{"compound": "NdNi2Si2", "space_group": "I4/mmm", "method": "r²SCAN", "volume [Å³/atom]": 15.6, "measured": "volume 15.53 Å³/atom (diffraction)"}
{"compound": "Ba6Sc2Ti4O17", "space_group": "P6_3/mmc, hexagonal", "method": "HSE06", "volume [Å³/atom]": 14.7}
{"compound": "MoTcGe2Si2", "space_group": "P2_1/c, monoclinic", "method": "r²SCAN", "volume [Å³/atom]": 14.6}
{"compound": "Li2Ni31O32", "space_group": "Cmmm, orthorhombic", "method": "r2SCAN+U", "volume [Å³/atom]": 9.1}